HSE06 run on magnesium aluminum tin arsenide (MgAl2SnAs4) (#82) finished: calculated least direct gap = 1.51 eV
HSE06 run on sodium magnesium gallium sulfide (NaMg2GaS4) (#121) finished: calculated least direct gap = 4.18 eV
HSE06 run on potassium tetraiodoaurate (KAuI4) (#14) finished: calculated least direct gap = 1.60 eV
PBE run on LaBiOS2 (P4/nmm) finished: calculated least direct gap = 0.87 eV [observed: band gap 1.1 eV (layered BiS2-type, ceramic, 300 K, ultraviolet photoemission)]
r2SCAN run on indium iridium sulfide (InIr3S6) (#3) finished: calculated least direct gap = 0.93 eV
HSE06 run on lithium zinc oxide (Li6Zn5O8) (#22) finished: calculated least direct gap = 3.70 eV
r²SCAN+U+rVV10 run on W2Br3Cl3 (P-62m) finished: calculated least direct gap = 3.69 eV
HSE06 run on lutetium oxyfluoride (LuOF) (#131) finished: calculated least direct gap = 6.82 eV